* tetragonal GaAg$_2$LuS$_4$ (space group I-4, No. 82): HSE12s calculated bandgap 2.87 eV
* tetragonal RhWZr$_2$ (space group P4/mmm, No. 123): hybrid DFT (HSE06) calculated bandgap 0.00 eV
* monoclinic hafnium trisulfide (HfS$_3$) (space group P2$_1$/m, No. 11), -1.5% uniaxial deformation along [010]: HSE06+D3(BJ) calculated bandgap 1.79 eV; vs measured: unstrained HfS3 (monoclinic P2_1/m, P21/m): band gap = 2.45 eV (single crystal, UV-VIS absorption)
* FrCs3At4 (space group Im-3m): r²SCANh calculated bandgap 3.91 eV
* rhombohedral GaAlBaB$_2$O$_7$ (space group R3, No. 146): DFT (PBEsol) calculated bandgap 4.39 eV
* rhombohedral AlCu$_2$Ba (space group R-3m, No. 166), [0001] axis strained by +2.25%, remaining dimensions unchanged: hybrid DFT (HSE06) calculated bandgap 0.00 eV
* ScGaAl2N4 (space group Cm), -1% uniaxial strain along [001]: hybrid DFT (HSE06) calculated bandgap 4.39 eV
* trigonal Ca$_2$SrSe$_3$ (space group P-3m1, No. 164): HSE12 calculated bandgap 3.30 eV
* cubic Ru$_4$ZrMg (space group F-43m, No. 216), (001) biaxial strain, ε = +1%: DFT (PBEsol) calculated bandgap 0.00 eV
* monoclinic gadolinium tantalate (GdTaO$_4$) (space group P2/c, No. 13), (001) biaxial strain, ε = +1%: r²SCAN0 calculated bandgap 6.84 eV
* tetragonal CuAg$_2$AsS$_4$ (space group I-42m, No. 121): r²SCAN+D3(BJ) calculated bandgap 0.52 eV
* ZrS2 (space group P63mc), +1% uniaxial strain along [11-20]: DFT (r2SCAN) calculated bandgap 1.41 eV; vs measured: ZrS2 (P-3m1): band gap = 1.68 eV (n-type)
* monoclinic ZnLi$_2$GeSe$_4$ (space group Pc, No. 7): hybrid DFT (HSE06) calculated bandgap 2.81 eV; vs measured: band gap = 1.86 eV (monoclinic)
* cubic AlFeMnW (space group F-43m, No. 216), (001) biaxial strain, ε = +1%: PBEsol+DMFT calculated bandgap 0.00 eV
* trigonal LN, -1.2% uniaxial deformation along [0001]: GW (G₀W₀@HSE06) calculated bandgap 5.57 eV; vs measured: unstrained LiNbO3 (R3c): band gap = 4.19 eV (ultraviolet reflectivity)
* orthorhombic ordered MgSn$_2$S$_{2.5}$Se$_{0.5}$ (space group Pmm2, No. 25): hybrid DFT (HSE06) calculated bandgap 0.29 eV
* Heusler AlCu$_2$Ti, -3% uniaxial deformation along [110]: HISS calculated bandgap 0.00 eV
* B1 magnesium selenide: DD-PBE0 calculated bandgap 2.69 eV; vs measured: MgSe (zincblende, F-43m): band gap = 4.0 eV
* monoclinic hafnium(IV) nitride (Hf$_3$N$_4$) (space group C2/m, No. 12), (001) biaxial strain, ε = -1.5%: DFT (r2SCAN) calculated bandgap 1.21 eV; vs measured: unstrained Hf3N4 (cubic Th3P4 type, I-43d): band gap = 1.8 eV (nearly direct; spectroscopy combined with theory, soft X-ray spectroscopy)
* Ta2Cu (space group P21/m): hybrid DFT (HSE06) calculated bandgap 0.00 eV
* tetragonal ordered Cd$_{0.5}$Zn$_{0.5}$SiAs$_2$ (space group I-4, No. 82), (100) biaxial strain, ε = +2%: PBE0 calculated bandgap 2.11 eV
* rhombohedral ordered Hg$_{0.75}$Zn$_{0.25}$Se$_{0.25}$Te$_{0.75}$ (space group R3m, No. 160): HSEsol calculated bandgap 0.00 eV
* antiperovskite AlGd$_3$C: HSEsol calculated bandgap 0.00 eV
* chalcopyrite-type CuPN$_2$: hybrid DFT (HSE06) calculated bandgap 3.35 eV
* orthorhombic NaH$_2$SI (space group Pmma, No. 51): r²SCAN+SOC calculated bandgap 4.17 eV
* InB4NP4 (space group R3m): DFT (PBEsol) calculated bandgap 0.38 eV
* tetragonal ordered Mg$_{0.5}$Cd$_{0.25}$Zn$_{0.25}$Se (space group I-42m, No. 121): r²SCAN+rVV10 calculated bandgap 2.18 eV
* ZnLaNi2As2 (space group P-3m1): MS0 calculated bandgap 0.00 eV
* IrTeI (space group P3m1): r²SCAN+D3(BJ) (remark: doubtful: two programs disagree under rev-vdW-DF2) calculated bandgap 0.88 eV
* orthorhombic ordered InP$_{0.5}$As$_{0.5}$ (space group Pmn2$_1$, No. 31): hybrid DFT (HSE06) calculated bandgap 0.83 eV
* L12 Pd$_3$Ti, (111) biaxial strain, ε = +0.75%: hybrid DFT (HSE06) calculated bandgap 0.00 eV
* Zr4AgZn (space group P4/mmm), on the lattice of Ti4AgZn: hybrid DFT (HSE06) calculated bandgap 0.00 eV